First-principles data

Task: estimate the HSE06 result for trigonal GaBP$_{2}$ (P3m1, no. 156) ((11$\bar{2}$0)-plane biaxial strain: +0.8%).
Answer: calculated bandgap energy 0.9 eV

Task: estimate the optB88-vdW result for monoclinic ordered In$_{0.6}$Al$_{0.4}$Sb$_{0.6}$As$_{0.4}$ (Cm, no. 8) (remark: doubtful: the gap is so narrow that the bands may be crossed or inverted).
Answer: calculated bandgap energy 0.1 eV

Task: estimate the HSE06 result for orthorhombic Ti$_{3}$TaNb$_{2}$GeSi$_{2}$ (Amm2, no. 38).
Answer: DOS within ~0.4 eV of E$_{F}$ 0.560 states/eV per atom

Task: estimate the r²SCAN result for cubic Re$_{3}$Ir (Pm$\bar{3}$m, no. 221) (+2% (001) biaxial strain, out-of-plane dimension fixed).
Answer: average nearest-neighbor distance 2.767 Å, min. Re–1NN distance 2.767 Å and longest center-to-vertex distance in the Re coordination polyhedron 2.794 Å

Q: What does r²SCAN+D3(BJ) give for orthorhombic CuS$_{2}$TaO$_{7}$ (Cmcm, no. 63)?
A: The hole conductivity effective mass (directional harmonic mean) is 5.756 m_e and the median energy of optical transitions is 7.350 eV.

Q: What does r²SCAN give for Y2ScGaN4 (Pmm2)?
A: The hole conductivity effective mass (directional harmonic mean) is 0.377 m_e.

Q: What does PET-OMAD-S (machine-learned potential) give for alpha-NbPt$_{3}$ ((001)-plane biaxial strain: -0.5%)?
A: The E$_{strained}$ − E$_{unstrained}$ is 1.090 meV atom⁻¹ and the ⟨σ$_{∥}$⟩ (tension positive) is -2.319 GPa.

Q: What does r²SCAN give for cubic NbMnNiAl (F$\bar{4}$3m, no. 216)?
A: The volume is 13 Å³/atom.

Task: estimate the HSEsol result for tetragonal MnRh$_{5}$Cu$_{2}$ (I4/mmm, no. 139) ((100)-plane biaxial strain: +0.8%).
Answer: magnetization M 0.4 μ_B/atom

Task: estimate the CHGNet 0.3.0 (machine-learned potential) result for Sr4Cr3O10 (I4/mmm) (-0.8% biaxial strain in the (001) plane) (remark: not the ground state).
Answer: E$_{strained}$ − E$_{unstrained}$ 0.491 meV atom⁻¹ and ⟨σ$_{∥}$⟩ (tension positive) -0.576 GPa

Q: What does GGA-PBEsol give for monoclinic Na$_{2}$SnSeTe (P2$_{1}$/m, no. 11)?
A: The E$_{form}$ is -0.7 eV atom⁻¹.

Q: What does PET-OMat-S (machine-learned potential) give for orthorhombic Cs$_{2}$Au$_{2}$HfSe$_{4}$ (C222, no. 21) (remark: without LO-TO splitting)?
A: The highest-frequency Γ mode without LO–TO splitting is 227 1/cm.

Q: What does HSE06+D3(BJ) give for C12H12N2Te2 (P-1) (+3% uniaxial strain along [001])?
A: The calculated bandgap energy is 2.1 eV.

Task: estimate the r²SCAN result for tetragonal ordered LiMg$_{0.5}$Cd$_{0.5}$Sb (P$\bar{4}$m2, no. 115).
Answer: hole conductivity effective mass (directional harmonic mean) 0.214 m_e, VRH shear modulus G 27.53 GPa, VRH-averaged elastic modulus E 67.58 GPa, elastic constant C$_{11}$ 81.32 GPa and elastic constant C$_{12}$ 16.65 GPa

Q: What does HSE06 give for cubic CrAg$_{3}$Te$_{4}$ (P$\bar{4}$3m, no. 215)?
A: The calculated bandgap energy is 0.0 eV.

Q: What does r²SCAN+D3(BJ) give for monoclinic Se (C2/c, no. 15) (at 8 GPa)?
A: The volume is 22 Å³/atom.
As measured, Se (P21/c) at ambient pressure has a volume of 30.28 Å³/atom (diffraction).

Task: estimate the BEEF-vdW result for Ge3SeTe2 (Pmmn) (remark: doubtful).
Answer: electron effective mass m* 0.15 m_e

Q: What does HSE06+D3 give for trigonal ordered GaTe$_{0.5}$S$_{0.5}$ (P$\bar{3}$m1, no. 164) (uniaxial strain ∥ [1$\bar{1}$00]: +1.6%)?
A: The average strain perpendicular to the loading direction is -0.434 %.

Q: What does HSE06+D3(BJ) give for orthorhombic Hf$_{4}$Pd$_{4}$BiSb$_{3}$ (Fmm2, no. 42) (at the lattice parameters of Hf$_{4}$Ni$_{4}$BiSb$_{3}$)?
A: The calculated bandgap energy is 0.0 eV.

Task: estimate the LDA result for La2IrIn8 (P4/mmm).
Answer: DOS within ~0.4 eV of E$_{F}$ 0.428 states/eV per atom

Q: What does r²SCAN give for CaLa2CoBi (Imma) (+1% biaxial strain in the (001) plane)?
A: The DOS within ~0.2 eV of E$_{F}$ is 0.632 states/eV per atom, the E$_{strained}$ − E$_{unstrained}$ is 1.827 meV atom⁻¹ and the ⟨σ$_{∥}$⟩ (tension positive) is 0.972 GPa.

Q: What does PET-OMat-S (machine-learned potential) give for AcLaTl2Te3Se (Cm) (Cm order with 50% unlike pairs)?
A: The speed of sound (shear waves, polycrystal) is 1.466 km/s and the θ$_{D}$ from the mean sound velocity is 143.5 K.

Task: estimate the PET-MAD-S 1.6 (machine-learned potential) result for cubic Ba$_{6}$MgPbO$_{2}$ (Fm$\bar{3}$m, no. 225) ((001)-plane biaxial strain: -1%).
Answer: E$_{strained}$ − E$_{unstrained}$ 1.611 meV atom⁻¹ and ⟨σ$_{∥}$⟩ (tension positive) -0.763 GPa

Task: estimate the r²SCAN+rVV10+SOC result for triclinic C$_{10}$H$_{14}$O$_{4}$Ni (P$\bar{1}$, no. 2) (remark: doubtful).
Answer: hole conductivity effective mass (directional harmonic mean) 3.523 m_e

Task: estimate the PET-OMAD-S (machine-learned potential) result for monoclinic ordered Mg$_{0.4}$Zn$_{0.4}$Cd$_{0.2}$Se$_{0.8}$Te$_{0.2}$ (Cm, no. 8) (R3m-ordered, unlike-pair fraction 40%).
Answer: energy difference ΔE with respect to the Cm arrangement having 47% dissimilar-atom pairs 5.158 meV atom⁻¹

Task: estimate the PET-OMat-S (machine-learned potential) result for orthorhombic Zr$_{3}$Pt$_{2}$NiSi$_{3}$ (Imm2, no. 44).
Answer: volume 18 Å³/atom

Q: What does HSE06 give for Ba2WCuO6 (I4/mmm)?
A: The maximum spin magnetic moment on a single atom is 0.773 Bohr magnetons.

Q: What does LDA give for tetragonal Ca$_{4}$PSe$_{2}$Cl (I4/mmm, no. 139)?
A: The calculated direct band gap is 1.467 eV.

Q: What does HSE06 give for triclinic BaAg$_{2}$ZrTeS$_{2}$Se (P1, no. 1)?
A: The calculated direct band gap is 2.221 eV.

Task: estimate the r²SCAN result for tetragonal Ba$_{2}$ZrS$_{2}$Te$_{2}$ (I4/mmm, no. 139).
Answer: volume 32 Å³/atom

Q: What does AM05 give for tetragonal AlSr$_{2}$NbO$_{6}$ (P4/mmm, no. 123) (remark: doubtful: it includes the strain energy of another functional's geometry)?
A: The E$_{form}$ is -3.1 eV atom⁻¹.

Q: What does MS-B86bl give for TaPtSi (F-43m)?
A: The volume is 18 Å³/atom.